compound, symmetry, case, functional, remark, result, observed
rhombohedral ordered Zr0.25Ti0.75S2, No. 166, at 6 GPa, DFT-LDA, -, mean atomic volume 17.3 Å³/atom, -
trigonal ZrVI6, No. 162, at 2 GPa, mBEEF, not the ground state, magnetization M 0.38 μB/atom, -
cadmium gallate spinel, -, -, HSE, -, calculated lowest direct bandgap 3.500 eV, "band gap = 3.5 eV (powder, diffuse reflectance)"
tetragonal Ba4AuGa, No. 123, -, WC, -, formation energy -0.41 eV atom⁻¹, -